formula	symmetry	case	experiment	functional	remark	volume per atom [Å³ per atom]
YCo3B2	P6/mmm	at 5 GPa	YCo3B2 (P6/mmm) at ambient pressure: volume = 11.18 Å³/atom (diffraction)	GGA-PBEsol	-	10.3
C49 HfSi2	-	+1% biaxial strain in the (010) plane	unstrained HfSi2 (Cmcm): volume = 16.23 Å³/atom (diffraction)	PET-OMat-S (machine-learned potential)	-	16.6
LaThN2I	P2_1/m, monoclinic	at 3 GPa	-	r²SCAN+SOC	-	24.6
MoIr2Si2	P-3m1	-	-	vdW-DF-cx	-	14.8
V4NiPd	P2/m, monoclinic	-	-	HSE	-	12.8
TaCu3	Pm-3m, cubic	-	-	LAK	-	14.2
Mg3Cd4S5Se2	R3m, rhombohedral	-	-	r²SCAN	-	25.2
Zn5S2SeTe2	Cm	-	-	PBEsol+D3(BJ)	-	22.9
Al3SbSe2	Immm	at 0.5 GPa	-	GGA-PBEsol	-	20.6
VSnS2Se2	P-3m1	-2% biaxial strain in the (0001) plane	-	rVV10	-	21.9
Ga3N2As	P3m1, trigonal	+2% biaxial strain in the (10-10) plane	-	GGA-PBEsol	-	14.9
Ag4SnSb	P4/mmm, tetragonal	+0.5% biaxial strain in the (110) plane	-	HSE	doubtful: the k-mesh, or the interpolation on it, may be too coarse	20.5